Computed values

Q: What does r²SCAN+rVV10 give for Mo1 Se6 W2 (#187)?
A: The energy above hull is 11 meV/atom, the cohesive energy is 4.99 eV/atom, the density is 8.13 g/cm³ and the formation energy with spin-orbit coupling is -0.635 eV/atom.

Task: estimate the r2SCAN result for Al1 Be1 Ga1 Se4 (#82) (600 K).
Answer: cubic forces at classical thermal displacements percent of harmonic 22, four phonon percent of heat carrying phonons scattering 10 and tunnelling percent of conductivity 1

When HfSiO4 (I41/amd) is measured, the thermal conductivity is 11 W/(m K) (polycrystal, 295 K).
Task: estimate the r2SCAN result for hafnon (HfSiO4) (300 K).
Answer: lattice thermal conductivity (a) 19 W/(m K), lattice thermal conductivity (b) 19 W/(m K) and lattice thermal conductivity (c) 22 W/(m K)

Q: What does r2SCAN give for YGe (Pnma)?
A: The rms displacement along one axis at 298 K (Y) is 0.074 Å and the rms displacement along one axis at 298 K (Ge) is 0.080 Å.